Calculations on ordered Na$_{0.5}$Li$_{0.5}$Ti$_{2}$O$_{3}$ in No. 164 (1 + 1 superlattice) with SevenNet-l3i5 (machine-learned potential) yield a volume of 10 Å³/atom.
With PBEsol, we obtain for BiScO3 in R3m a volume of 14 Å³/atom. In experiments on BiScO3 (C2), the volume is 13.73 Å³/atom (diffraction).
With PBE, we obtain for ScGaN2 in P4/mmm an energy of formation of -0.9 eV/atom.
With PBE, we obtain for ordered SnPbSeTe$_{0.5}$S$_{0.5}$ in No. 123 (2 + 2 superlattice) an energy of formation of -0.4 eV/atom.